Formula  Symmetry  System  Method  Remark  Result  lab value
rhombohedral ordered Ge<sub>0.4</sub>Si<sub>0.6</sub>  R3m  biaxially strained by +1% in the (0001) plane  DFT-LDA  -  hole mass (harmonic mean over directions) 0.139 m_e  -
KCoO4  I41/a  -  DFT (PBE)  -  net magnetic moment 0.33 μB/atom  -
wurtzite aluminum nitride  P6<sub>3</sub>mc  biaxially strained by +0.75% in the (0001) plane  MEAM (force field)  -  volume 10.5 Å³/atom  unstrained AlN (P63mc): volume = 10.43 Å³/atom (diffraction)
orthorhombic indium vanadate  Cmmm  -  r2SCAN meta-GGA  -  density 5.662 g/cm³; mean distance to the nearest neighbour 1.904 Å; lattice constant a 6.580 Å; lattice constant b 6.821 Å; lattice constant c 3.002 Å; mean distance from the In site to its 6 nearest neighbours 2.133 Å  InVO4 (phase not stated): density = 4.61 g/cm³ (crystalline phase)
NiTa<sub>2</sub>Te<sub>5</sub>  -  two-dimensional crystal  DFT (PBEsol)  doubtful  density of states within about 0.2 eV of the Fermi level 0.243 states/eV per atom  -
monoclinic ordered PtS<sub>0.75</sub>Se<sub>0.75</sub>Te<sub>0.5</sub>  Pm  -  LAK  -  density of states within about 0.4 eV of the Fermi level 0.338 states/eV per atom  -
tetragonal ordered RbMg<sub>0.5</sub>Zn<sub>0.5</sub>F<sub>3</sub>  P4/mmm  +1.5% (001) biaxial strain, out-of-plane dimension fixed  PBE+U  -  computed band gap 5.39 eV  -
triclinic Na<sub>4</sub>TeO<sub>5</sub>  P-1  -  DFT (PBE)  doubtful  hole mass (harmonic mean over directions) 7.725 m_e  -
cobalt chloride  -  two-dimensional crystal, +1% uniaxial strain along the shortest lattice vector  LDA (VWN)+U  -  net magnetic moment 1.00 μB/atom  -
orthorhombic Hf<sub>3</sub>SiO<sub>8</sub>  Immm  biaxially strained by -0.75% in the (100) plane  r2SCAN meta-GGA  -  longest distance from Si to its first shell of neighbours 1.898 Å; strain normal to the (100) plane 0.447 %  -
NaBiS2  R-3m  at 1.5 GPa  DFT (PBEsol)  -  lowest optical phonon at the zone centre (negative if imaginary) 98.07 cm⁻¹; mean electronic relative permittivity 8.726  -
orthorhombic AuAgS  Fddd  -  PBE+D3(BJ)  doubtful: the gap is so narrow that the bands may be inverted  mean electron effective mass 0.18 m_e  -
monoclinic MoTiSnTe<sub>6</sub>  Cm  biaxially strained by +1% in the (001) plane  DFT-LDA  -  density of states within about 0.2 eV of the Fermi level 0.523 states/eV per atom  -
orthorhombic ordered Sn<sub>0.5</sub>Si<sub>0.5</sub>O<sub>2</sub>  Cmmm  biaxially strained by +1.6% in the (001) plane  rigid-ion Morse (force field)  without LO-TO splitting  highest zone-center phonon frequency 905 cm-1  -
cubic Ag<sub>3</sub>LiO<sub>2</sub>  Pn-3m  -  DFT (PBEsol)  -  formation energy -0.21 eV/atom  -
cubic Hg<sub>3</sub>Sb<sub>2</sub>  Pn-3m  -  DFT (PBEsol)  -  formation energy 0.22 eV/atom  -
hcp nickel  P6<sub>3</sub>/mmc  -  DFT (PBE)  -  density of states within about 0.2 eV of the Fermi level 2.091 states/eV per atom; spin polarisation near the Fermi level -83.41 %; shear modulus (Hill average) 77.64 GPa; Young's modulus (Hill average) 205.6 GPa; elastic constant C11 323.3 GPa; elastic constant C12 141.6 GPa  Ni (fcc, Fm-3m): shear modulus = 75.8 GPa, Young's modulus = 210 GPa
rhombohedral potassium niobate  R3m  initialized in the R3c phase  DFT (PBE)  -  energy relative to the R3m structure -0.08 meV/atom  -
3C-silicon carbide  F-43m  -  GW (G0W0 from LDA)  -  computed smallest direct gap 5.688 eV  smallest direct gap = 6.0 eV (3C, 298 K)
rhombohedral ordered Ge<sub>0.75</sub>Si<sub>0.25</sub>  R-3m  biaxially strained by +1.5% in the (0001) plane  PET-MAD-S 1.6 (machine-learned potential)  -  volume 22.7 Å³/atom  -
NaLi3C2O6  C2/m  at 4 GPa  HSE06@PBE  -  computed smallest direct gap 6.477 eV  -
monoclinic Sc<sub>2</sub>GeHfO<sub>7</sub>  Cm  -  MACE-MPA-0 (machine-learned potential)  without LO-TO splitting  highest zone-center phonon frequency 888 cm-1  -
tetragonal Ca<sub>5</sub>Ge<sub>3</sub>H  I4/mcm  applied [100]–[001] shear of +6.75%  DFT (PBE)  -  energy relative to the unstrained cell 10.30 meV/atom; shear stress 2.100 GPa  -
monoclinic AlAgSSe  Cc  +1.5% (010) biaxial strain, out-of-plane dimension fixed  DFT (PBE)  -  mean distance to the nearest neighbour 2.406 Å; shortest distance from Ag to its first shell of neighbours 2.587 Å; longest distance from Ag to its first shell of neighbours 2.717 Å  -
orthorhombic disilicon dinitride oxide  Imm2  -  DFT (PBEsol)  -  shear modulus (Hill average) 86.66 GPa; Young's modulus (Hill average) 207.7 GPa; Poisson's ratio (Hill average) 0.198; longitudinal speed of sound in a polycrystal 9.147 km/s; transverse speed of sound in a polycrystal 5.611 km/s  Si2N2O (Cmc21): shear modulus = 92 GPa (ceramic, hot-pressed), Young's modulus = 216.5 GPa (polycrystal, 100% dense, ultrasonic pulse-echo overlap and resonance), Poisson's ratio = 0.2 (ceramic, hot-pressed)
rhombohedral RuTiO<sub>3</sub>  R3c  -  DFT (PBE)  doubtful: it includes the strain energy of another functional's geometry  formation energy -1.99 eV/atom  -
hexagonal CrZrN<sub>2</sub>  P-6m2  -  AM05  -  volume 10.0 Å³/atom  -
Cs2PbPBr  Cmmm  -  PET-OMAD-S (machine-learned potential)  -  formation energy -0.58 eV/atom  -
YCo9In2  P4/mbm  -  DFT (PBE)  -  lattice constant a 8.226 Å; lattice constant c 4.863 Å  -
rhombohedral ScGaO<sub>3</sub>  R-3c  -  MACE-MPA-0 (machine-learned potential)  without LO-TO splitting  highest zone-center phonon frequency 627 cm-1  -
monoclinic ordered Ge<sub>0.3</sub>Si<sub>0.7</sub>  Cm  -2.4% strain along the [010] axis, no transverse cell relaxation  DFT (PBE)  -  mean distance to the nearest neighbour 2.371 Å; shortest distance from Ge to its first shell of neighbours 2.396 Å; longest distance from Ge to its first shell of neighbours 2.434 Å  -
orthorhombic Zn<sub>2</sub>HgSe<sub>3</sub>  Immm  -  revPBE  -  density of states within about 0.2 eV of the Fermi level 0.354 states/eV per atom  -